First-principles data

Q: What does r2SCANh give for yttrium orthoaluminate (YAlO₃) in P2₁/m?
A: The calculated smallest direct gap is 5.958 eV.

Task: estimate the DFT-HSE06 result for CsGaC₂S₆ in R3̄.
Answer: calculated smallest direct gap 1.754 eV

Task: estimate the optPBE-vdW result for Ba₄SiGeS₄Se₄ in Pm.
Answer: calculated smallest direct gap 2.173 eV

Task: estimate the LAK result for diindium pentatelluride (In₂Te₅) in I4/m.
Answer: calculated smallest direct gap 1.528 eV

Q: What does DFT-HSE06 give for TaIrGe in F4̄3m ((110) biaxial strain, ε = -2%)?
A: The calculated smallest direct gap is 2.346 eV.

Q: What does mBJ give for LiAgAl₂Te₄ in I4̄?
A: The calculated smallest direct gap is 2.642 eV.

Q: What does DD-r2SCANH give for Ga₂AlBN₄ in P4̄2m?
A: The calculated smallest direct gap is 4.750 eV.

Task: estimate the DFT-r2SCAN result for Na₂ZnSiS₂Se₂ in Fmm2 ((010) biaxial strain, ε = -1.2%).
Answer: calculated smallest direct gap 2.010 eV

Q: What does GAM give for Mg3NBi in Pm-3m (at 20 GPa) (remark: doubtful: the gap is so narrow that the bands may be crossed or inverted)?
A: The calculated smallest direct gap is 0.051 eV.

Q: What does DFT-HSE06 give for CaGeSeO6 in P312?
A: The calculated smallest direct gap is 5.285 eV, the shear modulus (Hill average) is 69.41 GPa, the Young's modulus (Hill average) is 176.4 GPa, the elastic constant C11 is 315.8 GPa, the elastic constant C12 is 124.8 GPa and the elastic constant C13 is 55.86 GPa.

Q: What does DFT (LDA) give for GeSi5 in I-4m2 (-0.8% uniaxial strain along [001])?
A: The calculated smallest direct gap is 0.438 eV.

Task: estimate the HSE06+D3(BJ) result for ZrSe2 in R-3m (at 4 GPa).
Answer: calculated smallest direct gap 1.582 eV
In experiments on ZrSe2 (P-3m1) at ambient pressure, the smallest direct gap is 1.61 eV.

Task: estimate the HSE06+D3(BJ) result for mercury selenide (HgSe) in Pnma.
Answer: calculated smallest direct gap 0.841 eV
As measured, HgSe (F-43m) has a band gap of 0.0 eV (zero-gap material).

Q: What does PBEsol+SOC give for MgSnS2 in P3m1?
A: The calculated smallest direct gap is 1.513 eV.

Q: What does DFT-HSE06 give for PbSi₅ in C2/m?
A: The calculated smallest direct gap is 0.526 eV, the hole mass (harmonic mean over directions) is 0.165 m_e, the shear modulus (Hill average) is 53.74 GPa, the Young's modulus (Hill average) is 131.6 GPa, the Poisson's ratio (Hill average) is 0.224 and the longitudinal speed of sound in a polycrystal is 5.980 km/s.

Task: estimate the r2SCAN+D3(BJ) result for TeCl₃ in Cm (at 6 GPa).
Answer: calculated smallest direct gap 2.995 eV

Task: estimate the DFT-HSE06 result for cadmium sulfide (CdS) in R3m ((0001) biaxial strain, ε = +0.75%).
Answer: calculated smallest direct gap 2.144 eV, energy relative to the unstrained cell 0.875 meV/atom and mean in-plane stress, positive in tension 0.732 GPa
In experiments on unstrained CdS (hexagonal, P63mc), the band gap is 2.42 eV.

Task: estimate the DFT (LDA) result for Cs₂Na₂SeTe in P4mm.
Answer: calculated smallest direct gap 2.120 eV

Q: What does DFT-HSE06 give for Pb2Sn2HgS5 in Cm?
A: The calculated smallest direct gap is 1.033 eV.

Q: What does SOGGA11-X give for Ag₂TeI₄ in I4/m ((100) biaxial strain, ε = -1.6%)?
A: The calculated smallest direct gap is 4.016 eV.

Task: estimate the DSH result for zinc silicon nitride (ZnSiN₂) in R3̄m (+1% [112̄0] uniaxial strain).
Answer: calculated smallest direct gap 4.573 eV

Task: estimate the DFT-HSE06 result for K₂MgCdAs₂ in P4̄m2.
Answer: calculated smallest direct gap 1.311 eV

Q: What does GW (G0W0 from r2SCAN) give for ordered Mg₀.₆Zn₀.₄O in R3̄m (at 6 GPa)?
A: The calculated smallest direct gap is 5.604 eV.

Task: estimate the evGW@r2SCAN result for Sr₃Ti₂SnO₉ in P3̄m1.
Answer: calculated smallest direct gap 5.525 eV